DFT results

According to r2SCAN, monoclinic V4Zr3HfC6N2 (space group Pm) has a mean distance from Hf to its 6 nearest neighbours of 2.245 Å and a mean distance from Zr to its 6 nearest neighbours of 2.270 Å.

At the PBEsol+SOC level, Co5Pd2 (space group C2/m) shows a density of states within about 0.2 eV of the Fermi level of 1.081 states/eV per atom, a largest spin moment on one atom of 1.810 μB and a largest orbital moment on one atom, in size of 0.088 μB.

According to r2SCAN, the (110) surface of tetragonal Cu4Pd5W (space group P4/mmm) (5.9 Å film) (remark: doubtful) has a density of states within about 0.2 eV of the Fermi level of 0.592 states/eV per atom.

At the PBEsol+D3(BJ) level, cubic AlSrO3 (space group Pm-3m) shows a volume of 11 Å³/atom.

According to r2SCAN, N incorporated on the O sublattice (next to 1 Fe) in tetragonal FeSr2O3Cl (space group P4/nmm) (16.7% N) has a density of states within about 0.4 eV of the Fermi level of 0.175 states/eV per atom, a spin polarisation near the Fermi level of 38.98 %, a net spin moment of the cell of 8.851 μB and a largest spin moment on one atom of 3.975 μB.

At the MACE-MPA-0 (machine-learned potential) level, the (100) surface of orthorhombic Nb2MgS4 (space group Pnnm) (11.5 Å film) shows a surface energy of 1.2 J/m2.

According to HSE06, a (010) film of Zn2AgPd8 (about 10 Å thick (on the ordered crystal's own axes)) has a density of states within about 0.2 eV of the Fermi level of 0.587 states/eV per atom.

According to r2SCAN+D3(BJ)-ATM, the (100) surface of orthorhombic CuY3O (space group Cmcm) (3.6 Å film) has a density of states within about 0.4 eV of the Fermi level of 0.749 states/eV per atom.

According to r2SCAN, a neutral Se vacancy (site 1 of 3) in Sc6ZnSe5 (space group C2/m) (36-atom cell) has a density of states within about 0.4 eV of the Fermi level of 0.422 states/eV per atom.

At the SCAN level, tetragonal AlSc4N5 (space group I4/m) shows a calculated widest gap near the Fermi level of 0.670 eV and a calculated gap between filled and empty levels of 0.670 eV.

According to PBEsol, the (110) surface of tetragonal Ag4YLa5 (space group P4/mmm) (5.3 Å film) has a work function of 2.8 eV.

Measurements on ScVO4 (I41/amd) find an optical gap of 3.49 eV (77 K, lowest band of the luminescence excitation spectrum). According to evGW0@r2SCAN, scheelite-type ScVO4 (space group I41/a) has a calculated widest gap near the Fermi level of 4.732 eV and a calculated gap between filled and empty levels of 4.732 eV.

At the PBEsol level, hexagonal WTa2N3 (space group P-6m2) shows a bulk modulus of 376 GPa.

At the PBEsol level, Co incorporated on the Pd sublattice (site 2 of 4) in tetragonal Sn2AgPd9 (space group P4/mmm) (1 in 18) shows a density of states within about 0.4 eV of the Fermi level of 0.818 states/eV per atom, a spin polarisation near the Fermi level of -17.86 %, a net spin moment of the cell of 2.369 μB and a largest spin moment on one atom of 1.695 μB.

According to HSE06, the (100) surface of TiV2N (space group P4/nmm) (7.5 Å film) has a density of states within about 0.2 eV of the Fermi level of 0.458 states/eV per atom.

According to PET-OMat-S (machine-learned potential), Sc substituting for Ti in L12 TiPd3 (space group Pm-3m) (1 in 8) has a substitution energy of -1.0 eV.

At the r2SCAN level, Nb incorporated on the Zr sublattice in tetragonal Ir5ZrP (space group P4/mmm) (1 in 4) shows a density of states within about 0.4 eV of the Fermi level of 0.487 states/eV per atom.

According to WC, the (11-20) surface of rhombohedral Mg2STe (space group R3m) (8.5 Å film) has an electron affinity of 3.4 eV.

According to WC, tetragonal BiBa2 (space group I4/mmm) has a calculated band gap of 0.0 eV.

According to MS-PBEl, Na incorporated on the Ta sublattice in C15 Cr2Ta (1 in 8) has a substitution energy of 4.3 eV.

At the PBEsol level, trigonal NiPt2Ti3Si3 (space group P3m1) shows a mean electron mass of 1.84 m_e.

According to r2SCAN+rVV10, the (11-20) surface of trigonal NiSiP2 (space group P3m1) (3.4 Å film) has a density of states within about 0.2 eV of the Fermi level of 0.605 states/eV per atom.

According to r2SCAN+rVV10, Ag incorporated on the Mn sublattice in orthorhombic MnCaSrSe3 (space group Cmcm) (1 in 6) (remark: not the ground state) has a substitution energy of 1.7 eV.

At the HSE12s level, a (110) film of Al4Ni3Ru2Ti (about 8 Å thick, with Si for the outermost Al) shows a work function of 4.7 eV.

According to r2SCAN, the (10-11) surface of Cr8Ru5 (space group R-3m) (3.9 Å film) has a surface energy of 3.1 J/m2.

According to SCAN+rVV10, monoclinic PtHf4S10 (space group C2/m) (remark: doubtful) has a mean electron mass of 0.92 m_e.

According to r2SCAN+SOC, a neutral H interstitial in Hf4InN3 (space group P63/mmc) (48-atom cell, from the pure elements) (remark: doubtful: it includes the strain energy of another functional's geometry) has a defect formation energy of 0.2 eV.

At the WC level, the (10-11) surface of rhombohedral Rh3Mg2Ge2 (space group R-3m) (3.6 Å film) shows a work function of 3.5 eV.

According to PBEsol, Zn substituting for Ca in CaCrF6 (space group R-3) (1 in 4) has a substitution energy of 5.5 eV.

At the HSE06 level, tetragonal FeVNb2 (space group P4/mmm) shows a calculated band gap of 0.0 eV.

According to DD-r2SCANH, a neutral Ba vacancy in Ba2Zr3O8 (space group C2/m) (26-atom cell) (remark: doubtful) has a calculated widest gap near the Fermi level of 3.276 eV.

At the r2SCAN level, monoclinic MoZrO5 (space group C2/c) shows a volume of 16 Å³/atom.